Calculated properties

formula & symmetry & theory & result & expt. \\
\hline
chalcopyrite cadmium germanium arsenide & I$\bar{4}$2d, #122 & r2SCANh & elastic constant C33 85.5 GPa; elastic constant C44 44.8 GPa; elastic constant C66 41.5 GPa & C33 = 86.6 GPa (single crystal), C44 = 43.2 GPa (single crystal), C66 = 42.3 GPa (single crystal) \\
Heusler Pd$_2$HfGa & - & vdW-DF3-opt2 & net moment 0.00 μB per atom & - \\
Na2Te & Fm-3m & HSE06+D3 & energy of formation -1.06 eV per atom & formation enthalpy = -351.3 kJ/mol (298 K) \\
MnP-type platinum monogermanide & Pnma, #62 & r2SCAN+D4 & energy of formation -0.48 eV per atom & formation enthalpy = -91 kJ/mol, or -0.47 eV per atom (by direct synthesis calorimetry) \\